Calculated properties

HSE06+D3 gives Sc<sub>2</sub>Al [No. 194] a magnetic moment per atom of 0.20 Bohr magnetons per atom. vdW-DF-cx gives monoclinic SrCrO<sub>4</sub> a formation energy per atom of -2.51 eV per atom. When it is measured, the formation enthalpy is -1435 kJ/mol, or -2.479 eV/atom (monoclinic). MS2 predicts that YNiAl [No. 189] has an atomic volume of 17.9 Å³/atom. r²SCAN predicts that Mn3O4 [I41/amd] has an atomic volume of 11.2 Å³/atom. Experimentally, it has a volume of 11.22 Å³/atom (diffraction). r2SCAN+rVV10 gives L12-ordered Mn<sub>3</sub>Ir a cell length a of 3.800 angstrom. Experimentally, it has a = 3.77 Å. PBE0 gives Bi<sub>2</sub>Ge<sub>3</sub>O<sub>9</sub> [No. 176] an isotropic shear modulus of 32.2 GPa, a polycrystalline elastic modulus E of 75.7 GPa, a polycrystalline Poisson's ratio ν of 0.177, a c<sub>11</sub> of 96.9 GPa, a c<sub>12</sub> of 7.9 GPa and a c<sub>13</sub> of 20.5 GPa. GGA-PBEsol predicts that Mg<sub>3</sub>(BO<sub>3</sub>)<sub>2</sub> [No. 58] (remark: of the electrons alone, at long wavelengths) has a refractive index n of 1.71 and a birefringence of 0.0211. Experiment gives it a refractive index of 1.652 (single crystal, at 589 nm, least principal value). vdW-DF2 gives PdCrO<sub>2</sub> [No. 166] a Cr spin moment of 2.30 Bohr magnetons. Measurements on PdCrO2 (R-3m) find an ordered moment of 2.2 μB (for Cr, at 2 K, by neutron diffraction, on a single crystal). G0W0@HSE06 predicts that omeiite (OsAs<sub>2</sub>) (structure from r2SCAN relaxation) has a calculated smallest direct band-gap energy E<sub>g</sub>,dir of 1.39 eV. HSE predicts that skutterudite IrSb<sub>3</sub> (structure from r2SCAN relaxation) has a calculated smallest direct band-gap energy E<sub>g</sub>,dir of 0.68 eV. LDA predicts that CuB2O4 [I-42d] has a Cu spin moment of 0.61 Bohr magnetons. MS2 gives beta-NaBH<sub>4</sub> [No. 137] an isotropic shear modulus of 11.3 GPa, a polycrystalline elastic modulus E of 29.1 GPa and a polycrystalline Poisson's ratio ν of 0.280. PBE+D3 gives zircon-type LuPO4 [I41/amd] an atomic volume of 11.6 Å³/atom. As measured, LuPO4 (I41/amd) has a volume of 11.45 Å³/atom (diffraction). optB88-vdW predicts that D022 VAl<sub>3</sub> has a magnetic moment per atom of 0.00 Bohr magnetons per atom. revPBE+D3 predicts that rock-salt YS [Fm-3m] has an atomic volume of 20.1 Å³/atom. Measurements on YS (Fm-3m) find a volume of 20.65 Å³/atom (diffraction). r2SCANh predicts that Na2Ti2Sb2O [I4/mmm] has an atomic volume of 20.5 Å³/atom. In experiments on it, the volume is 20.40 Å³/atom (diffraction).